Calculated properties

1. KScSe2O8 (No. 12): hybrid DFT (HSE06) calculated energy band gap 5.79 eV
2. MnNiLa2O6 (No. 12): hybrid DFT (HSE06) calculated energy band gap 2.62 eV; vs experiment: MnNiLa2O6 (monoclinic B-site ordered double perovskite, P21/c): band gap 1.42 eV (ceramic, UV-visible absorption)
3. C15H12ClNO5 (P-1): hybrid DFT (HSE06) calculated energy band gap 3.35 eV
4. Pt3RhTi (No. 12): DFT (r2SCAN) calculated energy band gap 0.00 eV
5. Mg3SeS2 (No. 9): GW (G₀W₀@r2SCAN) calculated energy band gap 5.08 eV
6. α-CrF4: hybrid DFT (HSE06) calculated energy band gap 3.49 eV
7. Pb3Ag2Br8 (No. 12): hybrid DFT (HSE06) calculated energy band gap 3.43 eV
8. InCsIBr (No. 6): hybrid DFT (HSE06) calculated energy band gap 2.30 eV
9. PaCs2O4 (No. 139): hybrid DFT (HSE06) calculated energy band gap 0.51 eV
10. FrRb2Sb (Fm-3m): hybrid DFT (HSE06) calculated energy band gap 1.22 eV
11. Y2SiS (I41/amd): hybrid DFT (HSE06) calculated energy band gap 0.00 eV
12. Sr2Ag3RuO6 (C2/m): hybrid DFT (HSE06) calculated energy band gap 1.96 eV
13. SrB2S3O13 (No. 62): DFT (r2SCAN) calculated energy band gap 7.32 eV
14. Cu4Gd4Rb2S9 (No. 12): hybrid DFT (HSE06) calculated energy band gap 1.77 eV; vs experiment: optical gap 1.94 eV (at an unstated temperature, by diffuse reflectance)
15. MnY2S4 (No. 36): hybrid DFT (HSE06) calculated energy band gap 2.07 eV
16. RuRbAsO6 (No. 149): DFT (r2SCAN) calculated energy band gap 0.46 eV